Simulation summary

TiWMo2Si8 (space group I-4m2)
functional: PBE
mean atomic volume: 13.8 A^3/atom

Cs2BiSbO4 (space group C2)
functional: HSE06
computed direct band gap: 3.276 eV

CuCdGe2O6 (space group R3)
functional: PBE
ΔEf: -1.23 eV atom⁻¹

KNiF4 (space group C2/m)
functional: PBE+U
magnetic moment: 0.08 μB per atom

GaPb3 (space group Fm-3m)
functional: LDA
remark: doubtful
average DOS within approximately ±0.2 eV of the Fermi level: 0.634 states/eV per atom
Fermi-surface average of vF: 9.710 10⁵ m/s

HfTiC (space group R3m)
functional: MACE-MPA-0 (machine-learned potential)
Voigt–Reuss–Hill shear modulus: 62.77 GPa
Hill-averaged Young's modulus: 164.3 GPa
c11: 296.3 GPa
c12: 100.1 GPa
c13: 75.45 GPa
c33: 214.6 GPa

LuFePt (space group Imma)
functional: r2SCAN
remark: doubtful: it includes the strain energy of another functional's geometry
ΔEf: -0.81 eV atom⁻¹

MnZn5O6 (space group P3m1), +3% uniaxial strain along [11-20]
functional: PBE
average DOS within approximately ±0.4 eV of the Fermi level: 0.057 states/eV per atom
electron spin polarization in an energy window around EF: 65.43 %
maximum spin magnetic moment on a single atom: 4.321 μB
energy relative to the unstrained structure: 3.534 meV/atom
uniaxial normal stress (compression negative): 3.081 GPa

CsRbFCl (space group P4mm), +0.5% uniaxial strain along [110]
functional: HSE06@PBE
computed direct band gap: 6.287 eV

ordered Cd0.25Zn0.75O (space group Amm2)
functional: HSE06@PBE
computed direct band gap: 1.746 eV
experiment: Cd0.25Zn0.75O (alloy, P63mc): band gap 2.46 eV (film, near-band-edge luminescence)

tetragonal TlInSe2
functional: r2SCAN
cell parameter a: 8.177 Å
unit cell dimension c: 6.905 Å
ρ_calc: 6.865 g/cm^3
average nearest-neighbour interatomic distance: 2.831 Å
experiment: a = 8.075, c = 6.847 Å (diffraction), density 7.18 g/cm³ (tetragonal, single crystal, 293 K)

Pd2Si (space group P-62m), +2.4% uniaxial strain along [1-100]
functional: r2SCAN
average DOS within approximately ±0.2 eV of the Fermi level: 0.201 states/eV per atom
energy relative to the unstrained structure: 2.340 meV/atom
uniaxial normal stress (compression negative): 2.330 GPa

ordered TaMoS2.5Se1.5 (space group Pm), +1.5% shear strain between [100] and [010]
functional: LDA
remark: doubtful
average DOS within approximately ±0.4 eV of the Fermi level: 0.465 states/eV per atom

BiSbTe3, 2D sheet
functional: TPSS
E_vac − E_CBM: 4.27 eV

Mo3Ni (space group Pm-3m)
functional: SCAN
remark: doubtful: it includes the strain energy of another functional's geometry
ΔEf: 0.16 eV atom⁻¹

GaAl2Sb3 (space group P3m1), at 1 GPa
functional: PET-OMat-S (machine-learned potential)
remark: without LO-TO splitting
highest optical phonon frequency at Γ: 324 cm-1

ordered CaTi0.5Zr0.5O3 (space group P4/mmm), at 2 GPa
functional: PBEsol
mean atomic volume: 12.4 A^3/atom

LiTaN2 (space group R-3m)
functional: PBE
computed bandgap: 1.35 eV

LiCu2 (space group I4/mmm)
functional: PBEsol
remark: doubtful: it includes the strain energy of another functional's geometry
ΔEf: 0.06 eV atom⁻¹

SnBiSbSe4, 2D sheet
functional: LDA
remark: doubtful
ionisation energy: 5.61 eV

TiMoAlC (space group P-3m1), at 6 GPa
functional: PET-OMat-S (machine-learned potential)
lowest zone-center optical phonon frequency (negative if imaginary): 93.83 cm-1

ordered Ba0.5Sr0.5MnO3 (space group P-6m2), +2.4% uniaxial strain along [1-100]
functional: PBE0
remark: not the ground state
computed bandgap: 3.47 eV

cuprite Cu2O, -1.2% biaxial strain in the (001) plane
functional: MS2
computed direct band gap: 0.651 eV
experiment: unstrained Cu2O (Pn-3m): band gap 2.2 eV (direct)

Ga5AlN6 (space group P3m1)
functional: r2SCAN
static dielectric constant κ: 9.6

CoS (space group P6_3/mmc), at 2 GPa
functional: LDA
mean atomic volume: 11.5 A^3/atom
experiment: CoS (P63/mmc) at ambient pressure: volume 12.66 Å³/atom (diffraction)

CrSb (space group P63/mmc), at 10 GPa
functional: PBEsol
cell parameter a: 3.836 Å
unit cell dimension c: 5.571 Å
ρ_calc: 8.129 g/cm^3
average nearest-neighbour interatomic distance: 2.616 Å
shortest interatomic distance involving Cr: 2.616 Å
experiment: CrSb (NiAs type, P63/mmc) at ambient pressure: a = 4.115, c = 5.493 Å (298 K); CrSb (hexagonal, P63/mmc) at ambient pressure: density 7.11 g/cm³ (298 K)

GaCl3, 2D sheet
functional: LDA
CBM effective mass: 1.43 m_0

PtAl2 (space group I4/mmm)
functional: EAM (force field)
mean atomic volume: 15.7 A^3/atom
experiment: PtAl2 (Fm-3m): volume 17.20 Å³/atom (diffraction)

TaGeC2 (space group P3m1)
functional: PET-OMat-S (machine-learned potential)
lowest zone-center optical phonon frequency (negative if imaginary): 40.05 cm-1

SrCa6Ge (space group P4/mmm)
functional: LDA
remark: doubtful: the k-mesh, or the interpolation on it, may be too coarse
average DOS within approximately ±0.2 eV of the Fermi level: 0.794 states/eV per atom

MnFe2Pd4Pt5 (space group Pmm2)
functional: SevenNet-l3i5 (machine-learned potential)
ΔEf: -0.18 eV atom⁻¹

ordered HfS0.5SeTe0.5 (space group P3m1), +2.4% biaxial strain in the (0001) plane, other dimensions held
functional: PBE+D3(BJ)
average DOS within approximately ±0.2 eV of the Fermi level: 0.154 states/eV per atom
energy relative to the unstrained structure: 9.017 meV/atom
average in-plane stress (σxx + σyy)/2 (tensile > 0): 2.551 GPa